DFT results

compound & case & functional & volume [Å³/atom] & observed \\
\hline
B1 lithium fluoride & at 20 GPa & DFT-PBE & 6.9 & LiF (Fm-3m) at ambient pressure: volume = 8.17 Å³/atom (diffraction) \\